DFT results

1. Y6AlSn intermetallic in P4/mmm: optB88-vdW cell volume per atom 27.2 Å³ per atom
2. TaW4 intermetallic in R-3m: HISS cell volume per atom 16.1 Å³ per atom
3. NbNiGe in I4/mmm: SOGGA11 computed bandgap energy 0.00 eV
4. chromium tungsten silicide CrWSi4 in F222: r2SCAN density 7.660 g/cc, average nearest-neighbor distance 2.514 Å, average distance from Cr to its 10 nearest neighbors 2.562 Å, average distance from W to its 10 nearest neighbors 2.568 Å
5. CdSiN2 in R-3m, using the CdCN2 cell parameters: HSE06 electronic density of states near the Fermi level (within about 0.2 eV) 0.088 states/eV per atom
6. sodium copper gallium fluoride Na2CuGaF6 in C2/m: HSE06 computed minimum direct band gap 4.402 eV
7. strontium magnesium antimonide Sr2MgSb2 in Cmc2_1: HSE06 cell volume per atom 34.2 Å³ per atom
8. InFeB2O6 in R-3: HSE06 (remark: not the ground state) computed bandgap energy 3.56 eV
9. Be2Cd2SeTe3 in Fmm2: GW (G0W0 from HSE06) computed bandgap energy 2.54 eV
10. ZrSn2Se4Te2 in P3m1: r²SCAN+D3(BJ) cell volume per atom 27.9 Å³ per atom
11. MnFe2Co3 intermetallic in P4/mmm: HSE06 cell volume per atom 12.0 Å³ per atom
12. AlSCl in P3m1, +1% uniaxial strain along [1-100]: HSE06+D3 frequency of the lowest Γ-point optical mode (negative values denote imaginary frequencies) 80.42 1/cm
13. Ag3Al intermetallic in I4/mmm: HSE06 (remark: doubtful: it includes the strain energy of another functional's geometry) formation enthalpy -0.05 eV per atom
14. Bi2S2Se in Immm: PBEsol+D3(BJ) (remark: doubtful) m_h* (harmonic average over directions) 0.345 m_0
15. MgZnCd2S3Se in Cm: PET-OMAD-S (machine-learned potential) S-wave velocity of the polycrystalline material 2.089 km/s, Debye temperature (elastic) 244.3 K
16. Ga2NSb in Pmc2_1, pressurized to 4 GPa: SOGGA cell volume per atom 17.6 Å³ per atom
17. MgGeN2 in I-42d: PBEsol cell volume per atom 11.8 Å³ per atom
18. strontium copper oxide SrCu2O2 in I4_1/amd, -1.6% uniaxial deformation along [110]: PBEsol computed bandgap energy 1.61 eV; vs measured: SrCu2O2 (I41/amd): optical gap = 3.34 eV (at an unstated temperature, by spectroscopic ellipsometry, on a polycrystal)
19. A15 trichromium silicide, ε_biax = -3.6% in the (110) plane: LDA electronic density of states near the Fermi level (within about 0.2 eV) 0.610 states/eV per atom, total energy per atom referenced to zero strain 53.74 meV/atom, mean in-plane stress (negative in compression) -22.85 GPa
20. zinc vanadium gallium carbide ZnV4GaC2 in P-6m2: r2SCAN resistivity ρ at 300 K 40.3 μΩ·cm
21. rubidium gold iodide Rb3AuI2 in I4/mmm: MS1 electron effective mass m* 0.64 m_0
22. KLiGeF6 in P312: PET-MAD-S 1.6 (machine-learned potential) (remark: without LO-TO splitting) ω_max(Γ) 606 1/cm
23. CuBrCl in P2/m: rVV10 computed bandgap energy 0.00 eV
24. strontium palladium hydride Sr2PdH4 in I4/mmm: HSE06 K_0 38 GPa
25. BeHgGeSe4 in I-4: SevenNet-0 (machine-learned potential) formation enthalpy -0.40 eV per atom
26. Sn2TiS3Se3 in P3m1: r²SCAN+rVV10 frequency of the lowest Γ-point optical mode (negative values denote imaginary frequencies) 20.47 1/cm
27. PdAuAgIn intermetallic in I-4m2, ε_biax = -1.2% in the (100) plane: PBEsol electronic density of states near the Fermi level (within about 0.2 eV) 0.378 states/eV per atom, mean carrier speed at the Fermi energy 9.175 10⁵ m/s, total energy per atom referenced to zero strain 1.140 meV/atom, mean in-plane stress (negative in compression) -1.179 GPa
28. Ti2AgAl3 intermetallic in R-3m: EAM (force field) (remark: doubtful: it relaxed to a cell whose proportions differ from the given one's by over 8%; without LO-TO splitting) ω_max(Γ) 412 1/cm
29. Ga2AlP3 in I-4m2, +0.75% biaxial strain in the (001) plane: HSE06 computed bandgap energy 2.22 eV
30. sodium lanthanum tantalum oxide NaLa2TaO6 in P2_1/c, ε_biax = -1.6% in the (010) plane: CHGNet 0.3.0 (machine-learned potential) cell volume per atom 14.0 Å³ per atom
31. LiCd2GaS4 in I-42m: r²SCAN+D4 cell volume per atom 22.4 Å³ per atom
32. A15 trivanadium silicide: rMS-RPBEl electronic density of states near the Fermi level (within about 0.2 eV) 1.510 states/eV per atom